Calculated properties

Ga2PdMg6 [P-62m] / DFT-PBEsol / mean atomic volume: 18.9 Å3/atom
bismuth bromide [C2/m] / HSE06+D3 / mean atomic volume: 34.2 Å3/atom [observed: volume 36.37 Å³/atom (diffraction)]
ScI3 [P63/mmc] / r2SCAN+D4 / mean atomic volume: 46.2 Å3/atom
BiSbO2I2 [Cm] / DFT-r2SCAN / mean atomic volume: 26.1 Å3/atom
SbAsO3 [P2_1] / rev-vdW-DF2 / mean atomic volume: 16.9 Å3/atom [observed: SbAsO3 (P21/c): volume 16.22 Å³/atom (diffraction)]
Ga3Hg [R-3m] / r2SCAN+rVV10 / mean atomic volume: 19.3 Å3/atom
NaCa2Cu3Sb3 [P-6m2] / DFT-r2SCAN / mean atomic volume: 24.1 Å3/atom
Al2MgAs2Se4 [P-3m1] / optB86b-vdW / mean atomic volume: 24.5 Å3/atom
PdAs [P6_3/mmc] / r2SCAN+rVV10 / mean atomic volume: 17.2 Å3/atom
Tl3SbS3 [R3m] / DFT-PBE / mean atomic volume: 30.1 Å3/atom
sodium sulfite [P-3] / DFT-r2SCAN / mean atomic volume: 13.0 Å3/atom [observed: volume 13.10 Å³/atom (diffraction)]
NiSiP2 [P-4m2] / DFT-r2SCAN / mean atomic volume: 16.7 Å3/atom